Computed values

Crystal  Space group  Case  observed  Theory  Remark  Result
TiTaC  R3m  -  -  PET-OMat-S (machine-learned potential)  -  volume 13.6 Å^3/atom
CdRh2O4  Fd-3m  -  -  r2SCAN  -  volume 12.2 Å^3/atom
InPbTe$_{2}$  -  film, in (110) orientation,, t$_{film}$ ≈ 13 Å, surface ∥ parent {100}_cubic, outermost Pb → Sn  -  WC  doubtful  density of states N(E) averaged over approximately E$_{F}$ ± 0.2 eV 0.367 states/eV per atom
LiAgCl$_{2}$  I4$_{1}$/amd, #141  Ag-site Hg (Hg$_{Ag}$), 1 out of 8  -  LDA  -  a-axis length 5.246 Å; c-axis length 10.59 Å; mean dopant–neighbour distance over the 6 closest atoms 2.833 Å; volumetric strain based on volume per atom 2.536 %
Hg$_{2}$ZnS$_{2}$Se  P3m1, #156  -  -  PBE  doubtful  Voigt–Reuss–Hill shear modulus 16.79 GPa; Young's modulus (Voigt–Reuss–Hill average) 45.37 GPa; single-crystal elastic constant C11 72.11 GPa; single-crystal elastic constant C12 37.63 GPa; single-crystal elastic constant C13 36.15 GPa; single-crystal elastic constant C33 95.92 GPa
In$_{2}$Ga$_{3}$AsSb$_{4}$  Cm, #8  In-site Ge (Ge$_{In}$) (next to 2 As and 2 Sb), 25% Ge doping  -  PBEsol  -  calculated occupied-unoccupied gap 0.000 eV
Ga$_{2}$SeS  P$\bar{6}$m2, #187  S-site Cl (Cl$_{S}$), 1 out of 8  -  HSE03  doubtful  total magnetization of the cell 0.500 Bohr magnetons; largest on-site spin moment 0.041 Bohr magnetons
AuCuSn$_{2}$  -  film, in (010) orientation,, thickness ≈ 11 Å, indexed as {0001} in the underlying hexagonal cell, In substituted for the outermost Sn  -  r2SCAN  -  WF 4.14 eV
Sb$_{8}$SeS$_{11}$  Pm, #6  -  -  PBE+D3(BJ)  -  crystallographic density D$_{x}$ 4.934 g/cc; average distance from each atom to its closest neighbor 2.551 Å; a-axis length 10.93 Å; b 3.853 Å; c-axis length 11.23 Å; ∠(a, c) of the conventional cell 90.20 degrees
RuPtO4  Cmmm  N substituting for O (next to 1 Pt and 2 Ru), 1 in 16  -  PBEsol  -  density of states N(E) averaged over approximately E$_{F}$ ± 0.4 eV 0.525 states/eV per atom
HfPbGeSiO$_{8}$  P$\bar{1}$, #2  -  -  r2SCAN  -  orientationally averaged effective hole mass (harmonic average) 1.701 m_e; mixing enthalpy with respect to C2/m Hf$_{2}$GeSiO$_{8}$ and C2/m Pb$_{2}$GeSiO$_{8}$ 4.818 meV atom⁻¹
fluorite-type PtGa2  Fm-3m  (110) surface, 6.3 Å film  -  PBEsol  -  average distance from each atom to its closest neighbor 2.541 Å; distance between the top and bottom atomic planes of the slab 4.200 Å; shortest interatomic distance d$_{min}$ 2.521 Å
Ga$_{2}$B$_{2}$Sb$_{3}$P  Fmm2, #42  -  -  PET-OMat-S (machine-learned potential)  -  volume 21.5 Å^3/atom
In$_{2}$GaAlO$_{6}$  R3, #146  neutral antisite Al on the In sublattice (Al$_{In}$) (site 1 of 2), 40-atom host supercell, chemical potentials taken from the elemental phases  -  PBEsol  -  formation energy -3.05 eV
rhombohedral germanium selenide  -  nanosheet, N = 3 layers  GeSe (Pnma): work function = 5.27 eV (photoemission)  rev-vdW-DF2  doubtful  WF 3.79 eV
α-germanium telluride  -  neutral antisite Te on the Ge sublattice (Te$_{Ge}$), Te-rich environment, 32 atoms per supercell  -  r2SCAN  -  formation energy 0.69 eV
KF  Fm-3m  (001) surface, 10.8 Å film  -  PBEsol  -  electron affinity (EA) 0.70 eV
SnGeSb$_{4}$Se$_{4}$Te$_{4}$  Cm, #8  nanosheet, N = 2 layers  -  rVV10  -  average distance from each atom to its closest neighbor 2.891 Å; distance between the outermost atomic planes 24.78 Å; mean spacing of neighbouring layers 13.72 Å
HfTa$_{2}$Si$_{6}$  C222, #21  -  -  r2SCAN  -  formation energy from the elements -0.46 eV/atom
MgZnSi$_{2}$N$_{4}$  P2/m, #10  -  -  PBE  -  crystallographic density D$_{x}$ 4.814 g/cc; average distance from each atom to its closest neighbor 1.993 Å; mean bond length at the Zn site for 6-fold coordination 2.202 Å; mean bond length at the Mg site for 6-fold coordination 2.198 Å
HfZrC2  P4/mmm  (110) surface, 7.0 Å film  -  PBE  -  density of states N(E) averaged over approximately E$_{F}$ ± 0.2 eV 0.198 states/eV per atom
TlAlPAs  P3m1  (11-20) surface, 10.3 Å film  -  HSE06+D3(BJ)  -  VBM depth below vacuum 5.26 eV
hafnium titanate (HfTiO$_{4}$)  I4$_{1}$/a, #88  -  -  PET-MAD-S 1.6 (machine-learned potential)  -  volume 10.6 Å^3/atom
NbVN2  P3m1  (11-20) surface, 6.1 Å film  -  WC  -  electron affinity (EA) 4.01 eV